When GaInNAs [Pmn21] (-1% biaxial strain in the (001) plane) is calculated with HSE06 hybrid DFT, the N(E) within ~0.2 eV of E_F is 0.011 states/eV per atom, the strain energy per atom is 1.599 meV per atom and the mean in-plane stress σ_∥ (positive = tensile) is -1.386 GPa. When Cu5 In1 Sb1 [P4/mmm, no. 123] is calculated with r2SCAN meta-GGA, the N(E) within ~0.2 eV of E_F is 0.313 states/eV per atom. We ran HSE06 hybrid DFT on Rh1 Ti1 Zr1 [P4/nmm, no. 129] and found that its N(E) within ~0.2 eV of E_F is 0.370 states/eV per atom, its arithmetic mean of the Voigt and Reuss shear moduli is 71.11 GPa, its modulus of elasticity (Hill average) is 186.1 GPa, its elastic constant C11 is 275.9 GPa, its elastic constant C12 is 95.13 GPa and its elastic constant C13 is 128.3 GPa. We ran DFT-LDA on ordered Ga0.875Al0.125 [P-6m2, no. 187] and found that its N(E) within ~0.2 eV of E_F is 0.385 states/eV per atom. When Y3CuGa2Al3 [P-62m] is calculated with BLYP, the N(E) within ~0.2 eV of E_F is 0.456 states/eV per atom. When Cd2 O1 Te1 [I-42d, no. 122] (under biaxial strain of -1.5% in the (001) plane) is calculated with optB88-vdW, the N(E) within ~0.2 eV of E_F is 0.125 states/eV per atom. When NaCl-type hafnium carbide (ε_biax = +3% in the (111) plane, all other strains zero) is calculated with GW (G₀W₀@PBE), the N(E) within ~0.2 eV of E_F is 0.130 states/eV per atom. We ran rVV10 on Mg1 Pd1 Te1 [F-43m, no. 216] and found that its N(E) within ~0.2 eV of E_F is 0.120 states/eV per atom. We ran DFT-LDA on β-diniobium nitride and found that its N(E) within ~0.2 eV of E_F is 0.391 states/eV per atom. We ran WC on iron monoaluminide [Imma, no. 74] and found that its N(E) within ~0.2 eV of E_F is 0.803 states/eV per atom, its average v_F is 2.902 10⁵ m/s, its electron spin polarization in an energy window around E_F is -47.48 % and its largest local spin magnetic moment μ_spin is 1.916 μB. As measured, FeAl (Pm-3m) has an ordered moment of 0 μB (for Fe). When Nb1 Pt6 Ti1 [P4/mmm, no. 123] (lattice fixed to that of TiNbRu6) is calculated with HSE06 hybrid DFT, the N(E) within ~0.2 eV of E_F is 0.588 states/eV per atom. We ran HISS+SOC on Al1 Rh1 W1 [P3_112, no. 151] and found that its N(E) within ~0.2 eV of E_F is 0.387 states/eV per atom. We ran r2SCAN meta-GGA on C40 TaSi2 [P6222] (at 10 GPa) and found that its N(E) within ~0.2 eV of E_F is 0.302 states/eV per atom. We ran r²SCAN+rVV10 on Cu1 Ti1 Zn1 [P4mm, no. 99] and found that its N(E) within ~0.2 eV of E_F is 0.880 states/eV per atom. When MoAlO4 [Cmmm] is calculated with HSEsol, the N(E) within ~0.2 eV of E_F is 0.062 states/eV per atom. We ran DFT-LDA on Al1 Cu1 Sr2 [R3m, no. 160] and found that its N(E) within ~0.2 eV of E_F is 0.994 states/eV per atom. When Al1 Cu1 Ru1 [P-3m1, no. 164] is calculated with r2SCAN meta-GGA, the N(E) within ~0.2 eV of E_F is 0.564 states/eV per atom, the free-carrier plasma energy averaged over all directions is 4.699 eV, the Drude ħω_p (ab-plane component) is 4.604 eV, the bare c-axis plasma frequency ω_p,c is 4.882 eV, the directionally averaged resistivity–mean free path product is 10.34 10⁻¹⁶ Ω m² and the ρλ perpendicular to the c-axis is 10.94 10⁻¹⁶ Ω m². When Pt2 Se4 Ta1 Te2 [C2/m, no. 12] is calculated with rev-vdW-DF2, the N(E) within ~0.2 eV of E_F is 0.733 states/eV per atom. When Nb5Ga [P2/m] (+0.75% uniaxial strain along [100]) is calculated with DFT-LDA, the N(E) within ~0.2 eV of E_F is 0.876 states/eV per atom. We ran HSE06 hybrid DFT on In4 S2 Se3 [C2/m, no. 12] and found that its N(E) within ~0.2 eV of E_F is 0.219 states/eV per atom. We ran HSE06 hybrid DFT on ordered Hf1.5Ti0.5CSi [P3m1, no. 156] and found that its N(E) within ~0.2 eV of E_F is 0.261 states/eV per atom. We ran r2SCAN meta-GGA on Ga2 Ni1 Rh3 [P-3m1, no. 164] and found that its N(E) within ~0.2 eV of E_F is 0.491 states/eV per atom, its electron spin polarization in an energy window around E_F is -61.04 % and its largest local spin magnetic moment μ_spin is 1.043 μB. When Pt1 W1 Zr6 [I4/mmm, no. 139] (uniaxially strained by -2.4% along [110]) is calculated with GAM, the N(E) within ~0.2 eV of E_F is 1.266 states/eV per atom, the strain energy per atom is 5.266 meV per atom and the uniaxial stress (tension positive) is -3.248 GPa. We ran r²SCAN+rVV10 on C1 Cr2 La1 Si2 [P4/mmm, no. 123] (uniaxially strained by +0.5% along [001]) and found that its N(E) within ~0.2 eV of E_F is 0.566 states/eV per atom, its strain energy per atom is 0.296 meV per atom and its uniaxial stress (tension positive) is 1.285 GPa.